Calculations on BaAu3Ge (P4/nmm) with PBEsol yield an average volume per atom of 22.9 Å3/atom.
With HSE06, we obtain for HgZnO2 (R-3m) an average volume per atom of 13.7 Å3/atom.
With MACE-MPA-0 (machine-learned potential), we obtain for Zr4CuAs (P4/mcc) an average volume per atom of 19.6 Å3/atom.
Calculations on orthorhombic Ir2 Pt1 Ru3 Sn3 Ti3 (Imm2) with r2SCAN+D3(BJ)-ATM yield an average volume per atom of 15.6 Å3/atom.
With SOGGA, we obtain for orthorhombic Ir1 P1 Te1 (Pmn2_1) an average volume per atom of 18.7 Å3/atom.
Measurements on Tl3AsSe3 (R3m) find a volume of 28.50 Å³/atom (diffraction). With PBEsol, we obtain for rhombohedral thallium arsenic selenide (R3m) an average volume per atom of 27.8 Å3/atom.
Calculations on rhombohedral Cr3 V3 W2 (R-3m) with MACE-MPA-0 (machine-learned potential) yield an average volume per atom of 13.6 Å3/atom.
Calculations on rhombohedral Co2 Pd3 (R-3m) with MEAM (force field) yield an average volume per atom of 13.4 Å3/atom.
Calculations on La4Ag3Cu (P4/mmm) with PBEsol yield an average volume per atom of 25.5 Å3/atom.
With PBEsol, we obtain for tetragonal Au1 Cu2 Zn1 (I-4m2) an average volume per atom of 13.3 Å3/atom.
Calculations on orthorhombic B2 C1 Lu1 (Pbam) with r2SCAN+D4 yield an average volume per atom of 10.0 Å3/atom.
With HSE06, we obtain for orthorhombic ordered Mg0.5Cd0.5Te (Pmn2_1) an average volume per atom of 34.6 Å3/atom.
With r2SCAN+rVV10, we obtain for monoclinic C2 Cr3 Mo1 Nb1 (Cm) an average volume per atom of 10.7 Å3/atom.
In the lab, YbPt3 (Pm-3m) shows a volume of 16.99 Å³/atom (diffraction). With r²SCAN, we obtain for YbPt3 (Pm-3m) (remark: doubtful) an average volume per atom of 16.9 Å3/atom.
Calculations on tetragonal Al1 Fe2 (I4_1/amd) with PBEsol yield an average volume per atom of 11.8 Å3/atom.
Calculations on hexagonal Au1 Cu1 In6 La6 Pt4 (P-62m) with PBEsol yield an average volume per atom of 23.3 Å3/atom.
Calculations on monoclinic S2 Te2 Zr5 (C2/m) with r²SCAN yield an average volume per atom of 22.6 Å3/atom.
Calculations on Rb3Cd2Cl7 (I4/mmm) with r2SCAN+D4 yield an average volume per atom of 29.8 Å3/atom.
Calculations on InAlS3 (Cmc21) with rVV10 yield an average volume per atom of 22.9 Å3/atom.
Calculations on La3YN4 (Pm-3m) with MS-B86bl yield an average volume per atom of 17.7 Å3/atom.
Calculations on rhombohedral Co1 Ni5 Pd1 (R3m) with EAM (force field) yield an average volume per atom of 11.6 Å3/atom.
Calculations on CoNi2Pt2Pd (I-4m2) with EAM (force field) yield an average volume per atom of 12.7 Å3/atom.
Calculations on orthorhombic Al3 As2 Ga1 Sb2 (Amm2) with HSE06 yield an average volume per atom of 27.3 Å3/atom.
Measurements on PbSbO2Cl (Cmcm) find a volume of 18.69 Å³/atom (diffraction). With MS0, we obtain for PbSbO2Cl (Cmcm) an average volume per atom of 19.1 Å3/atom.